Experimentally, In0.5Ga0.5P (alloy, F-43m) has an electron mass of 0.092 m_e (film, optically detected cyclotron resonance). Calculations on CuAu-type In₀.₅Ga₀.₅P with PBEsol+D3(BJ) yield an average electron effective mass of 0.06 m0. Calculations on a sheet of W2Se3Te (+3.2% biaxial strain in its plane) with RPBE yield an average electron effective mass of 0.31 m0. With r2SCAN meta-GGA, we obtain for KLaSn2O6 (space group P4/mmm) an average electron effective mass of 0.24 m0. Calculations on SiGeN₂O (space group P2₁, monoclinic) with rSCAN yield an average electron effective mass of 0.42 m0.